Benchmark for ZrRu2 (P63/mmc)

Band gap: calculated: DFT-HSE06 0.00 eV; DFT-PBE 0.00 eV; AM05 0.00 eV; SCAN 0.00 eV; DFT-r2SCAN 0.00 eV; DFT-PBEsol 0.00 eV | lab: 0 eV (C14, a metal, no gap)
Volume: calculated: PET-OMat-S (machine-learned potential) 16.56 Å³/atom; DFT-PBEsol 16.04 Å³/atom; SevenNet-0 (machine-learned potential) 16.75 Å³/atom; DFT-r2SCAN 16.35 Å³/atom; AM05 16.05 Å³/atom; SCAN 16.2 Å³/atom; DFT-PBE 16.58 Å³/atom | lab: 16.23 Å³/atom (diffraction)
Lattice constant c: calculated: DFT-PBEsol 8.483 Å; DFT-r2SCAN 8.576 Å | lab: 8.509 Å (MgZn2 type (C14)); 8.507 Å (MgZn2 type (C14)); 8.49 Å (C14); 8.51 Å (C14)
Superconducting temperature: calculated: r2SCAN, by McMillan's formula 7.9 K; r2SCAN, by Allen and Dynes formula 8.3 K; DFT-r2SCAN 7.6 K | lab: 1.8 K (Laves); 1.84 K (C14)
Lattice constant a: calculated: DFT-PBEsol 5.115 Å; DFT-r2SCAN 5.146 Å | lab: 5.144 Å (C14)